First-principles data

Within r²SCAN+rVV10, the (210) surface of NbNiAs [Pnma] (no spin) is found to have a surface energy σ of 1.80 J/m².
Ce2ThO6 [Immm] was studied in r2SCAN, where its density equals 8.12 g/cm³, its energy above the lowest-energy combination of other phases equals 7 meV per atom and its atomization energy per atom equals 7.31 eV per atom.
The (131) surface plane of orthorhombic intermetallic FeCo6Al5 [Cmmm, No. 65] was studied in RPBE, where its surface energy σ equals 2.23 J/m².
tetragonal zinc vanadium oxide (ZnV2O4) [I41/a, No. 88] was studied in r²SCAN+U, where its magnetic moment equals 0.00 Bohr magnetons per atom.
In the lab, Sm2GeB2O8 (Pbcn) shows a volume of 10.91 Å³/atom (293 K, diffraction). Within r2SCAN, Sm2GeB2O8 [Pbcn] is found to have an average volume per atom of 10.9 Å³ per atom.
The (01-15) surface plane of rhombohedral intermetallic Fe2Co2Al [R-3m, No. 166] (slab: large) was studied in learned potential, on a structure that it relaxed and DFT didn't, where its adsorption energy of COOH predicted by a machine-learned interatomic potential on its own optimized structure, with no DFT optimization equals -1.30 eV, its adsorption energy of HCOO predicted by a machine-learned interatomic potential on its own optimized structure, with no DFT optimization equals -1.57 eV and its ΔΔE_ads(COOH − HCOO) (relaxed and evaluated with the same ML potential, not DFT-relaxed) equals 0.269 eV.
Within r²SCAN+U ΔSCF, scaled to measurement, monoclinic GdB2O4(OH) [P21/c, No. 14] is found to have an est. first 4f-to-5d transition energy of Ce(III) in absorption of 3.51 eV.
tetragonal intermetallic MnRh4 [I4/m, No. 87] was studied in r2SCAN, where its density equals 11.27 g/cm³, its energy above the lowest-energy combination of other phases equals 12 meV per atom, its atomization energy per atom equals 5.16 eV per atom and its total DOS at the Fermi energy equals 1.15 per eV per atom.
orthorhombic erbium gallium sulfide (Er2GaS) [Cmcm, No. 63] was studied in r2SCAN (remark: 4f moments left out), where its magnetic moment equals 0.00 Bohr magnetons per atom.
Within r2SCAN, cubic chromium germanide (CrGe53) [F-43m, No. 216] is found to have a K0 of 70 GPa.
Within HSE06, spinel Sn3N4 [Fd-3m] is found to have an average volume per atom of 13.0 Å³ per atom.
Within r2SCAN, hexagonal intermetallic TiCu3Al2 [P63/mmc, No. 194] is found to have a K0 of 139 GPa.
Within the study of doping limits (r²SCAN+rVV10, against HSE06's band edges), tetragonal AgGa2AsSe2 [I-4m2, No. 119] is found to have an n-type dopability limit below the conduction-band minimum (CBM) of 0.25 eV and a p-type dopability limit above the valence band edge of 0.06 eV.
Within r2SCAN, tetragonal intermetallic DyNi4In6 [I-42m, No. 121] (remark: 4f moments left out) is found to have a magnetic moment of 0.00 Bohr magnetons per atom.
Within r2SCAN, the (010) surface plane of orthorhombic scandium titanium nitride (ScTi2N3) [Immm, No. 71] is found to have a r2SCAN energy change on adsorption of H2 without dissociation of -0.10 eV.
The (130) surface plane of orthorhombic intermetallic SrPtZn [Cmcm, No. 63] was studied in r2SCAN, where its work function φ equals 2.98 eV.
Within RPBE, the (112) surface of ThPdGa5 [P4/mmm] is found to have a RPBE ΔE_ads(*H) of 0.05 eV.
monoclinic zirconium tritelluride [P21/m, No. 11] was studied in r²SCAN+rVV10, where its exfoliation energy (E_exf) equals 23.9 meV Å⁻² and its non-dispersion part of the exfoliation energy equals 6.61 meV Å⁻².
Within r2SCAN, a dilute Pd solute in tetragonal diplatinum silicide is found to have a Pd solution energy E_sol of -0.77 eV, a Pd solution enthalpy at saturation of 0.09 eV, a volume change per Pd solute atom of -0.2 Å³ and a Pd–vacancy binding energy of -0.01 eV.
rhombohedral scandium titanium nitride (ScTiN2) [R-3m, No. 166] was studied in r2SCAN, where its formation enthalpy equals -2.06 eV per atom.
rhombohedral silver palladium fluoride (Ag6PdF12) [R-3, No. 148] was studied in r2SCAN, where its elongation of the equilibrium crystal shape equals 1, its flatness of the equilibrium crystal shape equals 1.07, its Wulff area ratio A_{hkl}/A_total for the dominant form equals 35 %, its average surface energy of the equilibrium crystal shape equals 0.30 J/m², its formation energy E_f of 5 nm NPs equals -1.309 eV per atom and its sphericity Ψ of the equilibrium particle shape equals 0.90.
The (110) surface of Zn8TeSe7 [F-43m] was studied in r²SCAN+rVV10, where its surface energy σ equals 0.52 J/m².
In experiments on BiSb3Te6 (alloy, R-3m), the band gap is 0.17 eV (FTIR absorption edge). Within G0W0 from r²SCAN, BiSb3Te6 [R3m] is found to have a computed Eg^QP (G₀W₀) of 0.56 eV.
Within RPBE, the (103) surface plane of orthorhombic intermetallic LaNi2ZnAl4 [Immm, No. 71] (slab: large) is found to have a RPBE ΔE_ads(*O) of -1.265 eV.
A F dopant on an O site in monoclinic radium titanium tantalum oxide (Ra2Ti3Ta4O18) [P21/c, No. 14] was studied in the study of a defect in HSE06 (on r²SCAN's structures), where its EC − ED of the dopant (HSE06) equals 0.51 eV and its HSE06 ionization energy of the deepest defect level, measured from the nearer band edge equals 0.51 eV.
Within r2SCAN, triclinic La3VSi6O18 [P1, No. 1] is found to have a K0 of 76 GPa.
The (20-1) surface plane of monoclinic ordered Hf2.5Zr1.5N [C2/m, No. 12] was studied in r2SCAN (remark: on (20−1), next to Hf, at a higher saddle than the lowest, with the bond at 1.13 Å), where its transition-state energy ETS for dissociative adsorption of H2O (r²SCAN) equals -0.975 eV.
hexagonal intermetallic DyCuPb [P63mc, No. 186] was studied in PBEsol, where its K0 equals 81 GPa.
The (10-10) surface plane of hexagonal intermetallic Li2CaAu3 [P63/mmc, No. 194] was studied in r2SCAN, where its work function φ equals 3.35 eV.
Within r²SCAN+rVV10, wurtzite-stannite Cu2CdGeS4 [Pmn21] is found to have a magnetic moment of 0.00 Bohr magnetons per atom.
Within r2SCAN, monoclinic scandium cobalt phosphide (ScCo3P2) [C2/m, No. 12] (remark: the magnetic order is undecided) is found to have a max. atomic moment of 0.22 μB, a μ0M of 0.02 T, an absolute value of the spin polarization at EF of 9 % and a lowest energy among non-FM spin configurations, referenced to FM of 0.0 meV per magnetic atom.
hexagonal zirconium tantalum aluminum carbide (ZrTa2AlC2) [P63/mmc, No. 194] was studied in r2SCAN, where its formation enthalpy equals -0.74 eV per atom.